We ran r2SCAN on MnP-type cobalt monophosphide and found that its spin moment of Co is 0.32 μB.

We ran r2SCANh on L12 CoPt₃ and found that its spin moment of Co is 2.43 μB and its spin moment of Pt is 0.35 μB. Experiment gives it an ordered moment of 1.64 μB (Cu3Au type, for Co, atomically ordered) and an ordered moment of 0.26 μB (L1_2 ordered, for Pt, bulk, chemically ordered, polarized neutron scattering).

We ran HSE06 on cubic Ba₂CoWO₆ (Fm3̄m) and found that its spin moment of Co is 2.67 μB. Experiment gives it an ordered moment of 2 μB (for Co, at 2 K, by neutron diffraction, on a powder).

When tetragonal cobalt tantalate (P4₂/mnm) is calculated with revPBE+D3 (remark: D3 may have made this false), the spin moment of Co is 2.49 μB.

We ran r2SCAN0 on columbite cobalt niobate and found that its spin moment of Co is 2.66 μB.

When tetragonal dicobalt boride (I4/mcm) is calculated with LDA, the spin moment of Co is 0.78 μB. In the lab, it shows an ordered moment of 0.81 μB (single crystal, for Co, magnetometry).

We ran r2SCAN+D3 on FeSi-type cobalt monosilicide and found that its spin moment of Co is 0.00 μB.

We ran RPBE on spinel CoCr2O4 (Fd-3m) and found that its spin moment of Co is 2.28 μB and its spin moment of Cr is 2.40 μB.